compound; symmetry; case; method; remark; result; experiment
cesium rubidium silver arsenide Cs₂RbAg₃As₂; R-3m; -; OFR2; -; V/N 31 Å³ per atom; -
4Ha-TaSe₂; -; 2D form, 4L; rVV10; doubtful: the cells may differ in a second way, such as a distortion that only some of them made, so their differences needn't come from the stated change; work function Φ 5.5 eV; TaSe2 (P63/mmc): work function = 5.5 eV (film, 4 layers, in-situ ultraviolet photoemission)
Ti3TaRu2; P4/mmm; neutral Ti vacancy (8-fold site), 24-atom cell, from the pure elements; PBEsol; -; formation energy 4.2 eV; -
NbSn₂ intermetallic; I4/mcm; (101) facet, t_film = 6.5 Å; LDA; doubtful: the cells may differ in a second way, such as a distortion that only some of them made, so their differences needn't come from the stated change; density of states within about 0.2 eV of the Fermi energy 0.761 states/eV per atom; -
Pt2NiZn; I4/mmm; -; AM05; -; net magnetic moment μ 0.2 Bohr magnetons per atom; -
Pd₂Cu₃Ga₈ intermetallic; Cmmm; -; PBEsol; -; density of states within about 0.4 eV of the Fermi energy 0.318 states/eV per atom; -
Ga5NPAs3; Cm; -; PBEsol; -; minimum optical phonon frequency ω_min at the Γ point (imaginary modes negative) 65.85 cm-1; -
Ba₂GaSn₆ intermetallic; Fm-3m; -; PBEsol; -; V/N 29 Å³ per atom; -
scandium iridium silicide Sc₄Ir₂Si; -; (0001) thin film, thickness: approx. 15 Å, indexing: ordered cell, substitution: Ti for outermost Sc; r2SCAN; -; calculated bandgap 0.0 eV; -
BiAgOSe; P4/nmm; Agᵢ[0] center, pure-element reservoirs, 32-atom supercell; PBEsol; -; formation energy 2.0 eV; -
Sc4CNO2; I4/mmm; (100) surface, 9.0 Å film; r2SCAN; -; density of states within about 0.2 eV of the Fermi energy 0.164 states/eV per atom; -
GaAl2Sb3; P2; In substituting for Ga, 1 in 4; r2SCAN+rVV10+SOC; doubtful: it includes the strain energy of another functional's geometry; ΔE_sub 0.0 eV; -
Zr2ZnIn; I4/mmm; (100) surface, 6.5 Å film; r2SCAN+SOC; doubtful: it includes the strain energy of another functional's geometry; E_surf 1.5 J m⁻²; -
Y₈Si₅As; I-4; Vac(Y)[0] center (site 2 of 2), calculated in a cell of 28 atoms; PBEsol; -; density of states within about 0.4 eV of the Fermi energy 0.473 states/eV per atom; -
NiAs-type NiPo; -; -; PBEsol; -; density of states within about 0.4 eV of the Fermi energy 0.629 states/eV per atom; -
CuGdOSe; P4/nmm; -; PBEsol; -; maximum local spin moment 6.830 Bohr magnetons; -
palladium platinum antimonide PdPt₂Sb₂; R-3m; -; PBEsol; -; bulk modulus B 144 GPa; -
cobalt nickel arsenide Co₂Ni₃As₂; -; (010) thin film, thickness: approx. 11 Å, indexing: ordered cell, substitution: Mn for outermost Co; HSE06; -; net magnetic moment μ 0.9 Bohr magnetons per atom; -
Y₂IrNi intermetallic; P2₁/m; (010) facet, t_film = 6.1 Å; r2SCAN+rVV10; -; E_surf 1.7 J m⁻²; -
Ta₂Fe₃Ga intermetallic; P6₃/mmc; (10-10) facet, t_film = 12.5 Å; HSE06; -; calculated bandgap 0.0 eV; -
LaCuIn intermetallic; P-62m; -; r2SCAN+SOC; doubtful: it includes the strain energy of another functional's geometry; E_f -0.5 eV atom⁻¹; -
Sc₃Pd₂Zn₃ intermetallic; P-62m; (10-10) facet, t_film = 11.9 Å; PBEsol; -; work function Φ 3.6 eV; -
Y₂Co₃Al intermetallic; R-3m; -; LDA; -; density of states within about 0.4 eV of the Fermi energy 1.137 states/eV per atom; -
Bi₂SSe₂; Pnma; -; PET-MAD-S 1.6 (machine-learned potential); -; V/N 28 Å³ per atom; -
zirconium tin telluride ZrSnTe₄; Imma; Sn(Te)[0] center (next to 1 Sn and 2 Zr), pure-element reservoirs, 24-atom supercell; HSE06; doubtful: it includes the strain energy of another functional's geometry; formation energy 0.6 eV; -
niobium tungsten ruthenium oxide Nb₂WRuO₈; Cmmm; (010) facet, t_film = 3.4 Å; PBEsol; doubtful: a missing or small moment may come from starting with too little spin, or none; calculated bandgap 0.0 eV; -
Hf₃Ta₃Ir₁₀ intermetallic; P2/m; -; BEEF-vdW; -; density of states within about 0.4 eV of the Fermi energy 0.504 states/eV per atom; -
CrFe₃Co₈ intermetallic; Cm; -; PBEsol; doubtful; "density of states within about 0.4 eV of the Fermi energy 1.366 states/eV per atom; spin polarization P close to the Fermi level -7.54 %; maximum local spin moment 2.104 Bohr magnetons"; -
Ga₇P₃As₄; R3m; -; PBEsol; -; bulk modulus B 76 GPa; -
cadmium zinc oxide Cd₃ZnO₄; Pmn2₁; Sb(Zn) center, on 1 of 4 sublattice sites; r2SCAN; doubtful: it includes the strain energy of another functional's geometry; ΔE_sub 1.4 eV; -
HfCu2Al; P63/mmc; -; r2SCAN; -; density of states within about 0.4 eV of the Fermi energy 0.331 states/eV per atom; -
MgIr₂Zn₆ intermetallic; R-3m; (11-20) facet, t_film = 10.9 Å; HSE06; -; calculated bandgap 0.0 eV; -